* monoclinic ZrFe4Al8 (C2/m), neutral Al vacancy (12-fold site), 26 atoms per supercell, pure elements as reference: PET-OMat-S (machine-learned potential) formation energy 2.25 eV
* hexagonal V4InAlC2 (P-6m2), Si incorporated on the In sublattice, sublattice concentration 1/4: HSE06 density of states within about 0.4 eV of the Fermi level 0.411 states/eV per atom
* monoclinic BaCoS2O8 (C2/m): r2SCAN lattice constant a 8.176 Å, lattice constant b 5.235 Å, lattice constant c 7.818 Å
* 1T-TaS2, Cr incorporated on the Ta sublattice, Cr doping level: 25%: optB88-vdW density of states within about 0.4 eV of the Fermi level 0.362 states/eV per atom, spin polarisation near the Fermi level -12.46 %, net spin moment of the cell 2.462 μB, largest spin moment on one atom 2.615 μB
* tetragonal Ag9Cu (P4/m), (110) facet, 4.5 Å thin film: PBEsol surface energy 1.24 J/m2
* trigonal AgAlS2 (P3m1), W incorporated on the Ag sublattice, sublattice concentration 1/9: HSE06 theoretical widest gap near the Fermi level 0.861 eV, theoretical gap between filled and empty levels 0.861 eV, net spin moment of the cell 5 μB, largest spin moment on one atom 2.547 μB [expt.: undoped AgAlS2 (I-42d): band gap = 3.13 eV (single crystal, room-temperature gap)]
* Pd5Zn6 (C2/m), (110) surface, 10.5 Å film: PBEsol work function 4.24 eV
* hexagonal Co4Ni3 (P63/m), neutral Ni-on-Co antisite defect (next to 7 Co and 5 Ni), supercell of 28 atoms: r2SCAN mean outward shift of the defect site's first shell of neighbours 0.000 Å, largest shift of a host atom 0.020 Å